Calculated properties

Within MACE-MPA-0 (machine-learned potential), a neutral tungsten-on-selenium antisite (site 4 of 4) in hexagonal Mo2NbSe8W (P-6m2) (36-atom supercell, elemental reference states) (remark: doubtful: it includes the strain energy of another functional's geometry) is found to have an energy of formation of 4.5 eV.

rhombohedral GeHf5N8 (R-3m) was studied in DFT (r2SCAN), where its CBM effective mass equals 0.29 m₀.

Within MACE-MPA-0 (machine-learned potential), tetragonal FeNi2Pd (I4/mmm) is found to have an average volume per atom of 12 Å³/atom.

Within PET-OMat-S (machine-learned potential), the neutral chlorine vacancy (5-fold site) in orthorhombic Cl4Li2Mn (Fmmm) (28-atom supercell, elemental reference states) is found to have an energy of formation of 3.8 eV.

trigonal AsCd2Cl (P3m1) was studied in DFT-LDA, where its calculated bandgap energy equals 0.0 eV.

tetragonal CdO2Zn (P4/mmm) was studied in PBEsol+D3(BJ), where its density of states within about 0.4 eV of the Fermi energy equals 0.139 states/eV per atom and its enthalpy of mixing ΔH_mix from the Fm-3m end members CdO and ZnO equals 113.9 meV/atom.

Within PET-OMAD-S (machine-learned potential), SnSi (Pmma) is found to have a ΔE_f of 0.1 eV per atom.

Within HSE06@PBE, the neutral selenium vacancy in hexagonal MoSeTe (P63mc) (supercell of 24 atoms) is found to have a calculated max. energy gap near E_F of 0.483 eV and a calculated E_LUMO − E_HOMO of 0.483 eV.

Cs2LiGaH5F (Cm) was studied in DFT (PBE) (remark: doubtful: the cell and its end members may not have kept one structure), where its enthalpy of mixing ΔH_mix from the P-3m1 end members Cs2LiGaF6 and Cs2LiGaH6 equals -36.22 meV/atom.

triclinic Ga4STe5 (P1) was studied in DFT-LDA, where its orientationally averaged effective hole mass (harmonic average) equals 0.624 m₀.

chalcopyrite zinc tin phosphide (I-42d) was studied in DFT (PBEsol), where its average volume per atom equals 22 Å³/atom.

a (010)-oriented orthorhombic Ge2N2O surface (Cmc21) (5.8 Å thick film) was studied in DFT (PBE), where its mean distance to the closest neighbouring atom equals 1.772 Å, its height difference between the highest and lowest nuclei in the film equals 4.380 Å and its shortest interatomic distance d_min equals 1.736 Å.

Within rev-vdW-DF2, a neutral Mo vacancy (site 1 of 2) in Mo2Ta2S7Se (P3m1) (36-atom cell) is found to have a density of states within about 0.4 eV of the Fermi energy of 0.398 states/eV per atom.

Within vdW-DF-cx, Hf2SiGeTe8 (Cm) is found to have a calculated bandgap energy of 0.1 eV.

Within DFT-LDA, a 2D form of monoclinic MoS4W (Cm) (1 ML) is found to have an IP of 6.0 eV.

Within DFT (PBEsol), triclinic Na2Se3Zr (P-1) is found to have an average volume per atom of 23 Å³/atom. Experimentally, Na2Se3Zr (C2/m) has a volume of 23.81 Å³/atom (diffraction).

A neutral Se vacancy in YSeH (P-6m2) (24-atom cell, from the pure elements) was studied in DFT (PBEsol), where its energy of formation equals 4.2 eV.

Within DFT (PBEsol), silicon incorporated on the aluminum sublattice (site 4 of 5) in trigonal Al10MoW (P312) (1-in-40 replacement) is found to have a lattice constant a of 4.873 Å, a lattice parameter c of 8.809 Å, a mean distance between the dopant and its 12 nearest neighbours of 2.754 Å and a per-atom volume change ΔV/V_0 of -0.409 %.

Within RPBE, the (010) surface of Cu2InAlO4 (C2/m) (7.7 Å film) is found to have a calculated minimum direct band gap of 0.282 eV.

Nitrogen incorporated on the oxygen sublattice (next to 1 Hf and 2 Sn) in orthorhombic HfO4Sn (Cmmm) (1-in-16 replacement) was studied in AM05, where its calculated max. energy gap near E_F equals 1.340 eV and its calculated E_LUMO − E_HOMO equals 0.655 eV.

Within DFT (PBEsol), the neutral niobium vacancy in orthorhombic Al9Nb2Ta (Immm) (supercell of 36 atoms) is found to have a density of states within about 0.4 eV of the Fermi energy of 0.224 states/eV per atom.

a (100)-oriented orthorhombic AlCu3 surface (Pmmn) (6.3 Å thick film) was studied in DFT (r2SCAN), where its electron work function equals 4.8 eV.

Within DFT (PBEsol), nitrogen incorporated on the oxygen sublattice (site 3 of 4) in monoclinic LaO7ScSi2 (C2) (7.14% N doping) is found to have a net magnetic moment of the simulation cell (spin only) of 1 μB and a largest single-site spin moment (m_max) of 0.691 μB.

Within PBE+D3, a 2D form of monoclinic Bi2Sb4Se2Te7 (Cm) (2-layer-thick film) (remark: doubtful) is found to have an electron affinity χ of 4.5 eV.

A 2D form of GaInTe2 was studied in DFT (r2SCAN) (remark: doubtful), where its IP equals 5.5 eV.

Within DFT (PBE), mercury incorporated on the aluminum sublattice (next to 8 Al and 4 Ta) in tetragonal Al6NbTa (P4/mmm) (1-in-24 replacement) is found to have a lattice constant a of 3.876 Å, a lattice parameter c of 8.637 Å, a mean distance between the dopant and its 12 nearest neighbours of 2.885 Å and a per-atom volume change ΔV/V_0 of 1.575 %.

A (100) slab of orthorhombic ScNbO4 (scandium niobate) (Pmn21) (5.1 Å thick film) was studied in PET-OMAD-S+D3(BJ) (machine-learned potential), where its surface energy σ equals 1.3 J m-2.

A neutral ruthenium-on-molybdenum antisite in hexagonal MoRu (P-6m2) (Ru-rich limit, 36-atom supercell) was studied in DFT (PBE), where its energy of formation equals -0.3 eV.

a (110)-oriented NaCl-type cesium fluoride surface (12.6 Å thick film) was studied in DFT (PBE) (remark: doubtful: it includes the strain energy of another functional's geometry), where its surface energy σ equals 0.2 J m-2.

Within DFT (PBE), HfZrCN (P4/mmm) is found to have a bulk modulus B_0 of 246 GPa.

Within optB88-vdW, a (11-20)-oriented trigonal Ge3Si surface (P3m1) (6.0 Å thick hydrogen-passivated film) is found to have an electron affinity χ of 3.3 eV.

Within DFT (r2SCAN), orthorhombic NiSi (nickel monosilicide) (Pmmn) is found to have a density of states within about 0.2 eV of the Fermi energy of 0.259 states/eV per atom and an average Fermi velocity of 6.115 10⁵ m/s.